CdZn4Se5 (I-4m2) (-1.2% biaxial strain in the (001) plane) was studied in LDA, where its calculated band-gap energy equals 0.94 eV. When Cd0.2Zn0.8Se (alloy, zincblende, F-43m) is measured, the band gap is 2.37 eV (film, 300 K, spectroscopic ellipsometry).

A sheet of LaOBiS2 (+2% biaxial strain in its plane) was studied in PBEsol, where its ionization potential (IP) equals 5.45 eV.

Within PBEsol, YSc6N7 (R-3m) ((0001) in-plane biaxial strain of -1%) is found to have a strain perpendicular to the (0001) plane of 0.468 %.

Within PET-MAD-S 1.6 (machine-learned potential), cadmium(II) telluride (CdTe) (P63/mmc) is found to have a formation energy per atom of -0.39 eV atom⁻¹. Measurements on CdTe (F-43m) find a formation enthalpy of -0.529 eV/atom (298 K).

Within PET-OMAD-S (machine-learned potential), TiRh2CuAl8 (Cmmm) (ε_[001] = +3%, uniaxial) is found to have a strain energy Es of 8.969 meV/atom and an applied uniaxial stress (σ > 0 for tension) of 5.364 GPa.

Within PBE, Ga2PAs (P3m1) (on the lattice of In2PAs) is found to have a bulk elastic modulus of 18 GPa.

Within PBE, InGaAl2Sb4 (P-4m2) is found to have a cell parameter a of 4.475 Å, a c lattice constant of 12.64 Å, a ρ of 4.761 g cm⁻³ and an average distance from each atom to its closest neighbor of 2.722 Å.

Within PBE+U, Eu2InSi2 (P4/mbm) is found to have a formation energy per atom of -0.42 eV atom⁻¹.

Within PBEsol, an isolated sheet of CuTe2Cl (under an in-plane biaxial strain of +3.6%) is found to have an E_vac − E_CBM of 4.20 eV.

Pu2C3-type diyttrium tricarbide (+2.25% (001) biaxial strain, out-of-plane dimension fixed) was studied in LAK, where its near-Fermi-level density of states (DOS, window half-width ≈ 0.4 eV) equals 0.317 states/eV per atom.

gallium monoarsenide (GaAs) (F-43m) (keeping the GaP lattice) was studied in SevenNet-l3i5 (machine-learned potential) (remark: without LO-TO splitting), where its highest phonon wavenumber at q = 0 (without LO–TO splitting) equals 261 cm-1. Measurements on unstrained GaAs (F-43m) find a highest zone-centre phonon of 269 cm⁻¹ (far-infrared ellipsometry).

Fe4CoNi (Amm2) (+0.75% shear strain between [010] and [100]) was studied in PBE, where its average distance from each atom to its closest neighbor equals 2.454 Å, its minimum first-shell distance around Co equals 2.447 Å and its longest Co bond length in the first coordination shell equals 2.901 Å.

Within PBE0@PBE, Ag2HgGeS4 (I-4) is found to have a calculated direct gap Eg,dir of 2.096 eV.

Within r²SCAN+rVV10, NbTi3C2Si2 (Pmm2) (+1% (010) biaxial strain, out-of-plane dimension fixed) is found to have a near-Fermi-level density of states (DOS, window half-width ≈ 0.2 eV) of 0.614 states/eV per atom.

Hf3NbO8 (Pm-3m) ((001) in-plane biaxial strain of +1.5%) was studied in PET-OMat-S (machine-learned potential), where its strain energy Es equals 8.385 meV/atom and its average in-plane stress (σxx + σyy)/2 (tensile > 0) equals 8.062 GPa.

Within PBE, zinc tin nitride (ZnSnN2) (R3m) (remark: doubtful: it includes the strain energy of another functional's geometry) is found to have a formation energy per atom of 0.17 eV atom⁻¹.